Q: What does r2SCAN meta-GGA give for BaSn3S4 (Pm)?
A: The volume is 27.1 Å³ per atom.

Task: estimate the r2SCAN meta-GGA result for β-sodium metagallate.
Answer: volume 13.1 Å³ per atom
Measurements on it find a volume of 13.12 Å³/atom (diffraction).